Computed values

1. ZnMgSi2P4 (I-4, tetragonal): an optimally tuned hybrid (PBE-based, with a spin-orbit correction) computed lowest direct band gap minus fundamental band gap from the optimally tuned hybrid 0.00 eV
2. Y4GaN3 (yttrium gallium nitride) (P63/mmc, hexagonal), (10-12) surface: DFT (r2SCAN) surface energy 1.47 J m⁻²
3. Ti4CuAu3 intermetallic (Pmm2, orthorhombic), neutral Cu-site vacancy (V(Cu)): DFT (PBEsol) vacancy-induced Δμ_tot 0.00 μB
4. (VO)2(SO4)2·H2O (P-1), (001) surface: r²SCAN+U+rVV10 (remark: may be polar) surface energy 0.69 J m⁻²
5. AgAl3 (P63/mmc): r²SCAN+rVV10 V/N 16.5 Å³ per atom
6. ScAg3Hg2 intermetallic (P-62m, hexagonal), (0001) surface, sites: 1: RPA, on RPBE's structures H adsorption energy (RPA) 0.32 eV, adsorption energy of CO in the random phase approximation -0.63 eV, RPA adsorption energy of H relative to that of CO 0.95 eV
7. Zn2Ni11O13 (Immm): hybrid DFT (HSE06) computed minimum direct energy gap 4.19 eV, ρ 6.83 g/cm3, ΔE vs. competing phases 24 meV per atom
8. aluminium thiophosphate (P-42c, tetragonal): hybrid DFT (HSE06) V/N 28.9 Å³ per atom; vs observed: AlPS4 (P222): volume = 23.99 Å³/atom (diffraction)
9. V2Ni2AgNaO8 (P21/m, monoclinic), (10-1) surface: the study of adsorption in HSE06+D4 (starting from r²SCAN+rVV10's structures) ΔE_ads(CO) at the HSE06-D4 level -0.74 eV
10. RbLiO (rubidium lithium oxide) (P63/mmc, hexagonal), (10-11) surface: HSE06, as a correction to r²SCAN HSE06 electron affinity -2.05 eV, ionisation energy (IE) of the most stable crystal face calculated with HSE06 1.79 eV
11. Sc12Hf11WN24 (scandium hafnium tungsten nitride) (P-6m2, hexagonal), (10-10) surface: the study of adsorption in HSE06+D4 (starting from r²SCAN's structures) (remark: on one of two sides that nearly tie) hydrogen adsorption energy E_ads at the HSE06-D4 level -1.17 eV
12. ordered PdHg0.75Cd0.25 (I4/mmm, tetragonal): DFT (r2SCAN) shear modulus G 38 GPa, E 105 GPa
13. Lu7GeNb7WO32 (P2): DFT (r2SCAN) V/N 11.9 Å³ per atom
14. Sr15Ti16SnO48 (strontium titanium tin oxide) (Cm, monoclinic): hybrid DFT (HSE06) V/N 11.9 Å³ per atom
15. trilithium vanadate (I-42m, tetragonal): DFT (r2SCAN) computed energy band gap 4.46 eV; vs observed: Li3VO4 (Pmn21): optical gap = 3.87 eV (single crystal, UV-visible transmission edge)
16. ZrVNi4 intermetallic (F-43m, cubic), (110) surface: DFT (r2SCAN) surface energy 2.41 J m⁻²
17. PbIn4Te3 (lead indium telluride) (I4/mcm, tetragonal), H interstitial defect (H(i)): r²SCAN+rVV10 (remark: in a cell of 16 atoms, may include the filling of a band) H binding energy (one added atom) -0.45 eV
18. CaRaSiO4 (Pnma, orthorhombic): hybrid DFT (HSE06) computed energy band gap 5.53 eV
19. InSiO6As (C2, monoclinic), neutral O-site vacancy (V(O)): DFT (r2SCAN) vacancy-induced Δμ_tot 0.00 μB
20. CsHf6Ta6Ge3C6Cl6 (P-62m): DFT (r2SCAN) shear modulus G 27 GPa, E 71 GPa
21. sodium bismuth disulfide (C2/m, monoclinic): r²SCAN+rVV10 formation energy per atom -0.88 eV/atom
22. CaFe2Sb2P5O24S (P1, triclinic): r²SCAN+U (remark: the magnetic order is undecided) largest site-resolved magnetic moment 4.00 μB, saturation magnetisation μ_0M_s 0.23 T, FM stabilisation energy against the most favourable competing order 0.0 meV per magnetic atom
23. Mg8Hg4Ti8O11 (R-3m), (0001) surface: DFT (r2SCAN) (remark: on (0001), next to Hg) dissociation barrier of adsorbed H2 (r2SCAN) 1.64 eV, r2SCAN activation energy for H2 dissociation from the gas phase 1.56 eV, energy of dissociatively adsorbed H2 with adjacent fragments, using the r²SCAN functional 0.89 eV, E_TS for H2 dissociation in r2SCAN 1.56 eV
24. NbTaO4F2 (Pnma, orthorhombic): r²SCAN+rVV10 formation energy per atom -3.17 eV/atom
25. Re3B4 (rhenium boride) (P63/mmc, hexagonal): DFT (PBEsol) shear modulus G 264 GPa, E 637 GPa
26. Cu2GaAlO4 (copper gallium aluminum oxide) (C2/m, monoclinic): DFT (r2SCAN) ρ 5.73 g/cm3, ΔE vs. competing phases 9 meV per atom, E_coh 5.07 eV/atom
27. Ca2C3 (calcium carbide) (C2/m, monoclinic): DD-r²SCANH computed energy band gap 2.05 eV
28. ilmenite-type magnesium metastannate (R-3, rhombohedral), ion: Cu, by: interstitial, directions: 1: r²SCAN (on a learned potential's structures, which DFT didn't relax again where its forces were small, with any size correction from that potential's own relaxations) copper interstitial migration energy along the most favorable pathway 1.13 eV
29. Ta4NiMg3Bi2La2Sr4O24 (P-1, triclinic): DFT (r2SCAN) lowest optical phonon frequency at Γ 40 cm-1
30. TlGeAsO6 (P321, trigonal): r²SCAN+rVV10 V/N 10.7 Å³ per atom
31. Al23VTe13S23 (P1), (001) surface: DFT (r2SCAN) (remark: perhaps lowered by a distortion) surface energy 0.58 J m⁻²
32. LaCoN2 (lanthanum cobalt nitride) (I-42d, tetragonal): DFT (r2SCAN) ρ 7.10 g/cm3, ΔE vs. competing phases 222 meV per atom, E_coh 5.13 eV/atom, DOS(E_F) 0.36 per eV per atom